Computed values

| Formula | Space group | Case | Functional | Remark | Result | lab value |
|---|---|---|---|---|---|---|
| MgZrNi2 | Fm-3m | - | HSE06 | - | density of states within about 0.2 eV of the Fermi level 0.523 states/eV per atom; mean Fermi velocity 6.056 10⁵ m/s | - |
| cubic NaFr₂AsBr₆ | Fm-3m, no. 225 | neutral Fr vacancy (VFr), 40-site supercell | LAK | - | calculated widest gap near the Fermi level 2.719 eV; calculated gap between filled and empty levels 0.000 eV | - |
| Hf6PtP2 | P-62m | - | MACE-MPA-0 (machine-learned potential) | - | lowest optical phonon at the zone centre (negative if imaginary) 49.00 cm⁻¹ | - |
| monoclinic SnHf₃Se₆Te₂ | Cm, no. 8 | 2D sheet, 2-layer stack | rVV10 | - | cleavage energy 0.4 J/m2 | - |
| triclinic SnZrS₃Se | P1, no. 1 | In replacing Sn (InSn) (5-fold site), 1/4 substitution | HSE06 | doubtful: it includes the strain energy of another functional's geometry | substitution energy 0.6 eV | - |
| trigonal ordered In₀.₅Ga₀.₅F₃ | P-31c, no. 163 | neutral Ga-on-In antisite defect (GaIn), 48-site supercell, all Δμ = 0 relative to the elemental phases | r2SCAN+D3(BJ)-ATM | doubtful: it includes the strain energy of another functional's geometry | formation energy 0.0 eV | - |
| (101)-oriented tetragonal Ni₂SrSi₂ surface | I4/mmm, no. 139 | 7.5 Å slab | r2SCAN | - | surface energy 1.1 J/m2 | - |
| (10-10)-oriented trigonal CuCoRu surface | P-3m1, no. 164 | 6.7 Å slab | HSE06 | doubtful: it includes the strain energy of another functional's geometry | surface energy 2.2 J/m2 | - |
| trigonal MoCsTeO₆ | P312, no. 149 | - | PBEsol | - | volume 18 Å³/atom | - |
| rhombohedral InAu₂SbBi₂ | R3m, no. 160 | - | BLYP | - | formation energy 0.0 eV/atom | - |
| monoclinic InSiTe₃ | C2/m, no. 12 | 2D sheet, 1L | TM | doubtful: it includes the strain energy of another functional's geometry | formation energy -0.2 eV/atom | - |
| B1 lead(II) selenide | - | - | HSE06 | - | calculated band gap 0.8 eV | band gap 0.28 eV (cubic) |
| tetragonal Zn₂Rh₄HfSi | P4/mmm, no. 123 | Sb replacing Si (SbSi), 1/4 substitution | HSE06 | - | density of states within about 0.4 eV of the Fermi level 0.202 states/eV per atom | - |
| 1T-niobium(IV) selenide | - | - | rVV10 | - | density of states within about 0.4 eV of the Fermi level 0.572 states/eV per atom | - |
| tetragonal Fe₂Nd₂O₃Se₂ | I4/mmm, no. 139 | - | PBEsol | - | lattice constant a 3.935 Å; lattice constant c 18.00 Å; density 7.222 g/cm³; mean distance to the nearest neighbour 2.258 Å; shortest distance between two atoms 1.967 Å | a = 4.03 Å (powder X-ray diffraction) |
| (10-10)-oriented trigonal Al₆OsReU₄ surface | P-3m1, no. 164 | 13.6 Å slab | r2SCAN | - | calculated band gap 0.0 eV | - |